GGA-PBEsol gives a (010)-oriented CSi₂N₄ surface (P2₁/m) (6.9 Å slab) a surface energy of 1.85 J/m2.
PBE+D3(BJ) predicts that a (100)-oriented CuIn₂PS₂ surface (I-4m2) (8.0 Å slab) has an electron affinity of 4.40 eV.
r²SCAN predicts that alpha-Ga2O3 (R-3c) has a theoretical band gap of 3.46 eV. Measurements on Ga2O3 (R-3c) find a band gap of 5.1 eV (α, corundum).
GGA-PBEsol gives a (11-20)-oriented Co₆Cu surface (R-3m) (6.1 Å slab) a work function of 4.61 eV.
r²SCAN+D3(BJ) predicts that Nb substituting for Hf in HfTiZr2O8 (I-42m) (1 in 5) has a net spin moment of the cell of 1 μB and a largest spin moment on one atom of 0.531 μB.
GGA-PBEsol gives the (001) surface of rock-salt ScN (Fm-3m) (13.4 Å film) a surface energy of 1.35 J/m2.
LDA predicts that lanthanum disilicide (Fddd) has a density of states within about 0.4 eV of the Fermi level of 0.527 states/eV per atom.
r²SCAN predicts that Ga₃Al₃AsSb₅ (Cm) (remark: doubtful: it includes the strain energy of another functional's geometry) has a formation energy of -0.26 eV/atom.
GGA-PBE predicts that Nb4CN3 (Pm-3m) has a density of 8.103 g/cm³, a mean distance to the nearest neighbour of 2.217 Å, a lattice constant a of 4.435 Å, a mean distance from C to its 6 nearest neighbours of 2.217 Å and a mean distance from N to its 6 nearest neighbours of 2.217 Å.
r²SCAN predicts that a neutral zirconium-on-titanium antisite defect (ZrTi) (site 1 of 2) in HfZrTi₂O₈ (Pm) (periodic cell with 24 atoms) has a theoretical widest gap near the Fermi level of 3.677 eV and a theoretical gap between filled and empty levels of 3.677 eV.
GGA-PBEsol gives the neutral aluminum vacancy (VAl) (site 2 of 3) in ScGaAl₆N₈ (C2/m) (supercell size: 48 atoms, reference: pure elements) a formation energy of 7.62 eV.
HSEsol predicts that 2H-tungsten(IV) selenide (with +1% equibiaxial strain applied parallel to (0001)) has a theoretical widest gap near the Fermi level of 1.303 eV and a theoretical gap between filled and empty levels of 1.303 eV. In experiments on unstrained WSe2 (2H, P63/mmc), the band gap is 1.3 eV (time-resolved ARPES).
SevenNet-0 (machine-learned potential) predicts that TiSiC₂ (P6₃mc) has a bulk modulus of 192 GPa.
HSE03 gives a sheet of Sb2SeTe2 (R3m) (1 layer) (remark: doubtful) an electron affinity of 4.57 eV.
PET-MAD-S 1.6 (machine-learned potential) gives the (001) surface of rock-salt ZrC (Fm-3m) (18.7 Å film) a surface energy of 1.80 J/m2. In experiments on ZrC (Fm-3m), the mean surface energy is 0.9 J/m².
PW91 gives Na (Pm-3n) a density of states within about 0.2 eV of the Fermi level of 0.465 states/eV per atom.
LDA gives a (010)-oriented Ga₆PAs₅ surface (Cm) (18.2 Å slab) a theoretical band gap of 0.66 eV.
PBE+D3(BJ) predicts that a nanosheet of VSnSe₄ (P2/m) (thickness 1 layer) has a mean distance to the nearest neighbour of 2.545 Å, a height between the outermost atoms of 3.160 Å, a lattice constant a of 3.501 Å and a lattice constant b of 6.591 Å.
HSE06 predicts that a sheet of SrSbSe3 has a theoretical band gap of 2.19 eV.
PBE+D3(BJ) predicts that a sheet of MoSSe (Pm) (2 layers) has a mean distance to the nearest neighbour of 2.443 Å, a height between the outermost atoms of 9.520 Å and a mean spacing of the layers of 6.175 Å.
rev-vdW-DF2 gives ZrPtS₂Se₂ (Pm) a bulk modulus of 37 GPa.
LDA gives a nanosheet of aluminium nitride an ionization potential of 5.63 eV.
GGA-PBEsol gives Zr substituting for Hf (site 1 of 2) in Hf3Si3P8 (Imm2) (1 in 6) (remark: doubtful: it includes the strain energy of another functional's geometry) a substitution energy of -0.01 eV.
GGA-PBEsol gives the neutral titanium vacancy (VTi) in TiMoNi₄ (F-43m) (periodic cell with 24 atoms) a mean outward shift of the defect site's first shell of neighbours of -0.038 Å and a largest shift of a host atom of 0.218 Å.
PET-OMAD-S (machine-learned potential) predicts that the (11-20) surface of Si2GeSn (R3m) (6.1 Å film, hydrogen-capped) has a surface energy relative to the bulk and H2 molecules of 0.206 J/m².
GGA-PBE gives a (100)-oriented CsTlP₂S₆ surface (Imm2) (7.1 Å slab) an ionization potential of 5.45 eV.
GGA-PBEsol gives Sn₃GeSi₈ (Cm) a lattice constant a of 15.00 Å, a lattice constant b of 4.028 Å, a lattice constant c of 9.678 Å, a density of 3.859 g/cm³, a mean distance to the nearest neighbour of 2.420 Å and a β of the conventional cell of 106.0 °.
r²SCAN predicts that the neutral niobium vacancy (Vac_Nb) in VTaNbC₃ (P3m1) (supercell size: 24 atoms, reference: pure elements) has a formation energy of 4.33 eV.
GGA-PBEsol gives Cd₂Mg₃Zn₅Te₁₀ (Pm) an electron effective mass of 0.10 m_e.
LDA (VWN) predicts that 3R-tantalum disulphide (R3m) has a theoretical band gap of 0.00 eV.
GGA-PBEsol gives Sr₂HgBi₂ (Ibam) a formation energy of -0.70 eV/atom.
GGA-PBE gives Ta₃NbN₄ (Cmm2) (remark: doubtful) a shear modulus (Hill average) of 238.4 GPa, a Young's modulus (Hill average) of 576.9 GPa and a Poisson's ratio (Hill average) of 0.210.